When O2Ti (Pbcn, No. 60) is calculated with r2SCAN, harmonic, the lowest optical phonon at Γ (negative if imaginary) by r2SCAN is 41 cm⁻¹, the highest phonon at Γ without the LO shift by r2SCAN is 822 cm⁻¹, the lowest phonon among the waves that double the cell (negative if imaginary) by r2SCAN is 42 cm⁻¹, the most imaginary phonon (negative, or 0 if there is none) by r2SCAN is 0 cm⁻¹, the top of the phonon spectrum by r2SCAN is 829 cm⁻¹ and the mean phonon frequency by r2SCAN is 384 cm⁻¹. Experimentally, O2Ti (rutile, P42/mnm) has a highest zone-centre phonon of 24.78 THz, or 826.6 cm⁻¹ (B2g mode, Raman scattering).

When Ru2Nb3O10 (P42/mnm) is calculated with r2SCAN, harmonic, the lowest optical phonon at Γ (negative if imaginary) by r2SCAN is 61 cm⁻¹, the highest phonon at Γ without the LO shift by r2SCAN is 819 cm⁻¹, the lowest phonon among the waves that double the cell (negative if imaginary) by r2SCAN is -78 cm⁻¹, the most imaginary phonon (negative, or 0 if there is none) by r2SCAN is -78 cm⁻¹ and the top of the phonon spectrum by r2SCAN is 819 cm⁻¹.

When Ta2Zr (I4/mmm, No. 139) is calculated with r2SCAN, harmonic, the lowest optical phonon at Γ (negative if imaginary) by r2SCAN is 40 cm⁻¹, the highest phonon at Γ without the LO shift by r2SCAN is 172 cm⁻¹, the lowest phonon among the waves that double the cell (negative if imaginary) by r2SCAN is 19 cm⁻¹, the most imaginary phonon (negative, or 0 if there is none) by r2SCAN is 0 cm⁻¹, the top of the phonon spectrum by r2SCAN is 172 cm⁻¹ and the mean phonon frequency by r2SCAN is 115 cm⁻¹.

We ran r2SCAN, harmonic on Hf3N4 (R-3m, No. 166) and found that its lowest optical phonon at Γ (negative if imaginary) by r2SCAN is 51 cm⁻¹, its highest phonon at Γ without the LO shift by r2SCAN is 810 cm⁻¹, its lowest phonon among the waves that double the cell (negative if imaginary) by r2SCAN is 41 cm⁻¹, its most imaginary phonon (negative, or 0 if there is none) by r2SCAN is 0 cm⁻¹, its top of the phonon spectrum by r2SCAN is 810 cm⁻¹ and its mean phonon frequency by r2SCAN is 363 cm⁻¹.

We ran r2SCAN, harmonic on AlCuGeP4Si (I-4, No. 82) and found that its lowest optical phonon at Γ (negative if imaginary) by r2SCAN is 120 cm⁻¹, its highest phonon at Γ without the LO shift by r2SCAN is 490 cm⁻¹, its lowest phonon among the waves that double the cell (negative if imaginary) by r2SCAN is 85 cm⁻¹, its most imaginary phonon (negative, or 0 if there is none) by r2SCAN is 0 cm⁻¹, its top of the phonon spectrum by r2SCAN is 503 cm⁻¹ and its mean phonon frequency by r2SCAN is 286 cm⁻¹.

We ran r2SCAN, harmonic on Ni5Zr (P6/mmm, No. 191) and found that its lowest optical phonon at Γ (negative if imaginary) by r2SCAN is 55 cm⁻¹, its highest phonon at Γ without the LO shift by r2SCAN is 379 cm⁻¹, its lowest phonon among the waves that double the cell (negative if imaginary) by r2SCAN is 56 cm⁻¹, its most imaginary phonon (negative, or 0 if there is none) by r2SCAN is 0 cm⁻¹, its top of the phonon spectrum by r2SCAN is 400 cm⁻¹ and its mean phonon frequency by r2SCAN is 197 cm⁻¹.

When YVO4 (I41/amd) is calculated with r2SCAN+rVV10, harmonic, the lowest optical phonon at Γ (negative if imaginary) by r2SCAN is 82 cm⁻¹, the highest phonon at Γ without the LO shift by r2SCAN is 921 cm⁻¹, the lowest phonon among the waves that double the cell (negative if imaginary) by r2SCAN is 59 cm⁻¹, the most imaginary phonon (negative, or 0 if there is none) by r2SCAN is 0 cm⁻¹, the top of the phonon spectrum by r2SCAN is 976 cm⁻¹ and the mean phonon frequency by r2SCAN is 393 cm⁻¹. In experiments on it, the highest zone-centre phonon is 891.1 cm⁻¹ (Raman).

We ran r2SCAN, harmonic on O12SbW2Y3 (P2, No. 3) and found that its lowest optical phonon at Γ (negative if imaginary) by r2SCAN is 37 cm⁻¹, its highest phonon at Γ without the LO shift by r2SCAN is 850 cm⁻¹, its lowest phonon among the waves that double the cell (negative if imaginary) by r2SCAN is 22 cm⁻¹, its most imaginary phonon (negative, or 0 if there is none) by r2SCAN is 0 cm⁻¹, its top of the phonon spectrum by r2SCAN is 858 cm⁻¹ and its mean phonon frequency by r2SCAN is 351 cm⁻¹.

When Nb2PSe2 (P6_3/mmc, No. 194) is calculated with r2SCAN+rVV10, harmonic, the lowest optical phonon at Γ (negative if imaginary) by r2SCAN is 21 cm⁻¹, the highest phonon at Γ without the LO shift by r2SCAN is 354 cm⁻¹, the lowest phonon among the waves that double the cell (negative if imaginary) by r2SCAN is 15 cm⁻¹, the most imaginary phonon (negative, or 0 if there is none) by r2SCAN is 0 cm⁻¹, the top of the phonon spectrum by r2SCAN is 355 cm⁻¹ and the mean phonon frequency by r2SCAN is 208 cm⁻¹.

When O6Sn5 (P2_1/c, No. 14) is calculated with r2SCAN+rVV10, harmonic, the lowest optical phonon at Γ (negative if imaginary) by r2SCAN is 27 cm⁻¹, the highest phonon at Γ without the LO shift by r2SCAN is 712 cm⁻¹, the lowest phonon among the waves that double the cell (negative if imaginary) by r2SCAN is -12 cm⁻¹, the most imaginary phonon (negative, or 0 if there is none) by r2SCAN is -12 cm⁻¹ and the top of the phonon spectrum by r2SCAN is 714 cm⁻¹.

When AsTa2W2 (P4mm, No. 99) is calculated with r2SCAN, harmonic, the lowest optical phonon at Γ (negative if imaginary) by r2SCAN is 48 cm⁻¹, the highest phonon at Γ without the LO shift by r2SCAN is 240 cm⁻¹, the lowest phonon among the waves that double the cell (negative if imaginary) by r2SCAN is 25 cm⁻¹, the most imaginary phonon (negative, or 0 if there is none) by r2SCAN is 0 cm⁻¹, the top of the phonon spectrum by r2SCAN is 274 cm⁻¹ and the mean phonon frequency by r2SCAN is 163 cm⁻¹.

When Au5Na (P6/mmm, No. 191) is calculated with r2SCAN, harmonic, the lowest optical phonon at Γ (negative if imaginary) by r2SCAN is 42 cm⁻¹, the highest phonon at Γ without the LO shift by r2SCAN is 188 cm⁻¹, the lowest phonon among the waves that double the cell (negative if imaginary) by r2SCAN is 21 cm⁻¹, the most imaginary phonon (negative, or 0 if there is none) by r2SCAN is 0 cm⁻¹, the top of the phonon spectrum by r2SCAN is 205 cm⁻¹ and the mean phonon frequency by r2SCAN is 92 cm⁻¹.

We ran r2SCAN+rVV10, harmonic on InCl (I-42m) and found that its lowest optical phonon at Γ (negative if imaginary) by r2SCAN is 18 cm⁻¹, its highest phonon at Γ without the LO shift by r2SCAN is 155 cm⁻¹, its lowest phonon among the waves that double the cell (negative if imaginary) by r2SCAN is 18 cm⁻¹, its most imaginary phonon (negative, or 0 if there is none) by r2SCAN is 0 cm⁻¹, its top of the phonon spectrum by r2SCAN is 191 cm⁻¹ and its mean phonon frequency by r2SCAN is 86 cm⁻¹.

We ran r2SCAN+rVV10, harmonic on Ca2Ru2Al2B (I4/mmm) and found that its lowest optical phonon at Γ (negative if imaginary) by r2SCAN is 128 cm⁻¹, its highest phonon at Γ without the LO shift by r2SCAN is 557 cm⁻¹, its lowest phonon among the waves that double the cell (negative if imaginary) by r2SCAN is 46 cm⁻¹, its most imaginary phonon (negative, or 0 if there is none) by r2SCAN is 0 cm⁻¹, its top of the phonon spectrum by r2SCAN is 701 cm⁻¹ and its mean phonon frequency by r2SCAN is 252 cm⁻¹.

When AgHgO4V (C2/c, No. 15) is calculated with r2SCAN, harmonic, the lowest optical phonon at Γ (negative if imaginary) by r2SCAN is 27 cm⁻¹, the highest phonon at Γ without the LO shift by r2SCAN is 867 cm⁻¹, the lowest phonon among the waves that double the cell (negative if imaginary) by r2SCAN is 12 cm⁻¹, the most imaginary phonon (negative, or 0 if there is none) by r2SCAN is 0 cm⁻¹, the top of the phonon spectrum by r2SCAN is 920 cm⁻¹ and the mean phonon frequency by r2SCAN is 310 cm⁻¹.

When As3KO12Th2 (C2/c, No. 15) (element: K) is calculated with r2SCAN, harmonic, the lowest optical phonon at Γ (negative if imaginary) by r2SCAN is -27 cm⁻¹, the highest phonon at Γ without the LO shift by r2SCAN is 917 cm⁻¹, the lowest phonon among the waves that double the cell (negative if imaginary) by r2SCAN is -28 cm⁻¹, the most imaginary phonon (negative, or 0 if there is none) by r2SCAN is -28 cm⁻¹ and the top of the phonon spectrum by r2SCAN is 942 cm⁻¹.

We ran r2SCAN+rVV10, harmonic on Be2CuGaTe4 (I-42m, No. 121) and found that its lowest optical phonon at Γ (negative if imaginary) by r2SCAN is 77 cm⁻¹, its highest phonon at Γ without the LO shift by r2SCAN is 469 cm⁻¹, its lowest phonon among the waves that double the cell (negative if imaginary) by r2SCAN is 51 cm⁻¹, its most imaginary phonon (negative, or 0 if there is none) by r2SCAN is 0 cm⁻¹, its top of the phonon spectrum by r2SCAN is 483 cm⁻¹ and its mean phonon frequency by r2SCAN is 203 cm⁻¹.

When KNaB2Te2O10 (Pna21) is calculated with r2SCAN, harmonic, the lowest optical phonon at Γ (negative if imaginary) by r2SCAN is 41 cm⁻¹, the highest phonon at Γ without the LO shift by r2SCAN is 1060 cm⁻¹, the lowest phonon among the waves that double the cell (negative if imaginary) by r2SCAN is 49 cm⁻¹, the most imaginary phonon (negative, or 0 if there is none) by r2SCAN is 0 cm⁻¹, the top of the phonon spectrum by r2SCAN is 1068 cm⁻¹ and the mean phonon frequency by r2SCAN is 466 cm⁻¹.

When Al3La2O9Sr (P-3m1, No. 164) is calculated with r2SCAN, harmonic, the lowest optical phonon at Γ (negative if imaginary) by r2SCAN is 123 cm⁻¹, the highest phonon at Γ without the LO shift by r2SCAN is 741 cm⁻¹, the lowest phonon among the waves that double the cell (negative if imaginary) by r2SCAN is 83 cm⁻¹, the most imaginary phonon (negative, or 0 if there is none) by r2SCAN is 0 cm⁻¹, the top of the phonon spectrum by r2SCAN is 766 cm⁻¹ and the mean phonon frequency by r2SCAN is 356 cm⁻¹.

We ran r2SCAN, harmonic on Al4Ga2O9 (P-3c1, No. 165) and found that its lowest optical phonon at Γ (negative if imaginary) by r2SCAN is 118 cm⁻¹, its highest phonon at Γ without the LO shift by r2SCAN is 820 cm⁻¹, its lowest phonon among the waves that double the cell (negative if imaginary) by r2SCAN is 63 cm⁻¹, its most imaginary phonon (negative, or 0 if there is none) by r2SCAN is 0 cm⁻¹, its top of the phonon spectrum by r2SCAN is 844 cm⁻¹ and its mean phonon frequency by r2SCAN is 462 cm⁻¹.

When CaIr2Si2 (P4/nmm, No. 129) is calculated with r2SCAN, harmonic, the lowest optical phonon at Γ (negative if imaginary) by r2SCAN is 66 cm⁻¹, the highest phonon at Γ without the LO shift by r2SCAN is 430 cm⁻¹, the lowest phonon among the waves that double the cell (negative if imaginary) by r2SCAN is 36 cm⁻¹, the most imaginary phonon (negative, or 0 if there is none) by r2SCAN is 0 cm⁻¹, the top of the phonon spectrum by r2SCAN is 436 cm⁻¹ and the mean phonon frequency by r2SCAN is 215 cm⁻¹.

When Na23Sb7S32 (C2) is calculated with r2SCAN, harmonic, the lowest optical phonon at Γ (negative if imaginary) by r2SCAN is 20 cm⁻¹, the highest phonon at Γ without the LO shift by r2SCAN is 490 cm⁻¹, the lowest phonon among the waves that double the cell (negative if imaginary) by r2SCAN is 11 cm⁻¹ and the top of the phonon spectrum by r2SCAN is 490 cm⁻¹.

We ran r2SCAN, harmonic on pyrochlore Ge2O7Y2 (Fd-3m, No. 227) and found that its lowest optical phonon at Γ (negative if imaginary) by r2SCAN is 84 cm⁻¹, its highest phonon at Γ without the LO shift by r2SCAN is 753 cm⁻¹, its lowest phonon among the waves that double the cell (negative if imaginary) by r2SCAN is 86 cm⁻¹, its most imaginary phonon (negative, or 0 if there is none) by r2SCAN is 0 cm⁻¹, its top of the phonon spectrum by r2SCAN is 777 cm⁻¹ and its mean phonon frequency by r2SCAN is 388 cm⁻¹.

When CsCa23Zr3TaO32 (Fmm2) is calculated with r2SCAN, harmonic, the lowest optical phonon at Γ (negative if imaginary) by r2SCAN is -18 cm⁻¹, the highest phonon at Γ without the LO shift by r2SCAN is 705 cm⁻¹, the lowest phonon among the waves that double the cell (negative if imaginary) by r2SCAN is -14 cm⁻¹, the most imaginary phonon (negative, or 0 if there is none) by r2SCAN is -18 cm⁻¹ and the top of the phonon spectrum by r2SCAN is 705 cm⁻¹.

When KLa6O9 (R-3m) is calculated with r2SCAN, harmonic, the lowest optical phonon at Γ (negative if imaginary) by r2SCAN is 31 cm⁻¹, the highest phonon at Γ without the LO shift by r2SCAN is 505 cm⁻¹, the lowest phonon among the waves that double the cell (negative if imaginary) by r2SCAN is 11 cm⁻¹ and the top of the phonon spectrum by r2SCAN is 532 cm⁻¹.

We ran r2SCAN, harmonic on TiAl2Ge (I4/mmm) and found that its lowest optical phonon at Γ (negative if imaginary) by r2SCAN is 146 cm⁻¹, its highest phonon at Γ without the LO shift by r2SCAN is 372 cm⁻¹, its lowest phonon among the waves that double the cell (negative if imaginary) by r2SCAN is 108 cm⁻¹, its most imaginary phonon (negative, or 0 if there is none) by r2SCAN is 0 cm⁻¹, its top of the phonon spectrum by r2SCAN is 411 cm⁻¹ and its mean phonon frequency by r2SCAN is 230 cm⁻¹.

When Ba3ZnO4 (Pmm2) is calculated with r2SCAN, harmonic, the lowest optical phonon at Γ (negative if imaginary) by r2SCAN is 63 cm⁻¹, the highest phonon at Γ without the LO shift by r2SCAN is 450 cm⁻¹, the lowest phonon among the waves that double the cell (negative if imaginary) by r2SCAN is -77 cm⁻¹, the most imaginary phonon (negative, or 0 if there is none) by r2SCAN is -77 cm⁻¹ and the top of the phonon spectrum by r2SCAN is 511 cm⁻¹.

When MnO6Sr2Ti (P4/mmm, No. 123) is calculated with harmonic phonons (r2SCAN, with PBEsol+U's Born charges), the lowest optical phonon at Γ (negative if imaginary) by r2SCAN is 111 cm⁻¹, the highest phonon at Γ without the LO shift by r2SCAN is 788 cm⁻¹, the lowest phonon among the waves that double the cell (negative if imaginary) by r2SCAN is 59 cm⁻¹, the most imaginary phonon (negative, or 0 if there is none) by r2SCAN is 0 cm⁻¹, the top of the phonon spectrum by r2SCAN is 837 cm⁻¹ and the mean phonon frequency by r2SCAN is 332 cm⁻¹.

We ran r2SCAN+rVV10, harmonic on Zn2Be8PoTe9 (Pm) and found that its lowest optical phonon at Γ (negative if imaginary) by r2SCAN is 33 cm⁻¹, its highest phonon at Γ without the LO shift by r2SCAN is 516 cm⁻¹, its lowest phonon among the waves that double the cell (negative if imaginary) by r2SCAN is 22 cm⁻¹, its most imaginary phonon (negative, or 0 if there is none) by r2SCAN is 0 cm⁻¹, its top of the phonon spectrum by r2SCAN is 517 cm⁻¹ and its mean phonon frequency by r2SCAN is 244 cm⁻¹.

When As2O7Sn (C2, No. 5) is calculated with r2SCAN, harmonic, the lowest optical phonon at Γ (negative if imaginary) by r2SCAN is 94 cm⁻¹, the highest phonon at Γ without the LO shift by r2SCAN is 961 cm⁻¹, the lowest phonon among the waves that double the cell (negative if imaginary) by r2SCAN is 46 cm⁻¹, the most imaginary phonon (negative, or 0 if there is none) by r2SCAN is 0 cm⁻¹, the top of the phonon spectrum by r2SCAN is 1015 cm⁻¹ and the mean phonon frequency by r2SCAN is 419 cm⁻¹.

We ran r2SCAN, harmonic on KO3V (Pbcm, No. 57) and found that its lowest optical phonon at Γ (negative if imaginary) by r2SCAN is 42 cm⁻¹, its highest phonon at Γ without the LO shift by r2SCAN is 1000 cm⁻¹, its lowest phonon among the waves that double the cell (negative if imaginary) by r2SCAN is 23 cm⁻¹, its most imaginary phonon (negative, or 0 if there is none) by r2SCAN is 0 cm⁻¹, its top of the phonon spectrum by r2SCAN is 1018 cm⁻¹ and its mean phonon frequency by r2SCAN is 354 cm⁻¹.

We ran r2SCAN, harmonic on O7P2Tl4 (P-3m1, No. 164) and found that its lowest optical phonon at Γ (negative if imaginary) by r2SCAN is 23 cm⁻¹, its highest phonon at Γ without the LO shift by r2SCAN is 1060 cm⁻¹, its lowest phonon among the waves that double the cell (negative if imaginary) by r2SCAN is -12 cm⁻¹, its most imaginary phonon (negative, or 0 if there is none) by r2SCAN is -12 cm⁻¹ and its top of the phonon spectrum by r2SCAN is 1136 cm⁻¹.